ErMn2 (P63/mmc): calculated and measured properties

Density
- calculated, r2SCAN meta-GGA: 7.89 g/cm³
- experiment: 8.83 g/cm³ (MgZn2 type, X-ray density, X-ray powder diffraction)

Volume
- calculated, r2SCAN meta-GGA: 19.45 Å³/atom
- experiment: 17.35 Å³/atom (diffraction)